Calculated properties

According to PBEsol, Ni2InSn in Fm-3m, #225 has a formation energy of -0.1 eV/atom.
At the PBE+D3 level, B4N3Sb in Imm2, #44 (remark: doubtful: it includes the strain energy of another functional's geometry) shows a formation energy of 0.1 eV/atom.
At the LDA level, C (carbon) in Fd-3m, #227 (-1.5% uniaxial strain parallel to [110]) shows a total (electronic + ionic) dielectric constant of 6. Experimentally, unstrained C (diamond, Fd-3m) has a static permittivity of 5.5.
At the optB88-vdW level, PtReSe4 in P2/m shows a formation energy of -0.1 eV/atom.
According to r2SCAN, ferroelectric orthorhombic hafnium dioxide has a calculated band gap of 5.0 eV. Experimentally, HfO2 (phase not stated) has a band gap of 5.8 eV (approximate).
According to PET-MAD-S 1.6+D3(BJ) (machine-learned potential), pyrite-type titania in Pa-3, #205 has a V/N of 9 Å³/atom. Experimentally, TiO2 (P42/mnm) has a volume of 10.38 Å³/atom (diffraction).
At the PET-OMat-S+D3(BJ) (machine-learned potential) level, TiNiGe in Pnma, #62 shows a V/N of 13 Å³/atom.
According to r2SCAN, W2NbCrN4 in P3m1, #156 (biaxial ε∥ = -1%, (0001) plane) (remark: doubtful) has a total energy per atom referenced to zero strain of 4.668 meV per atom.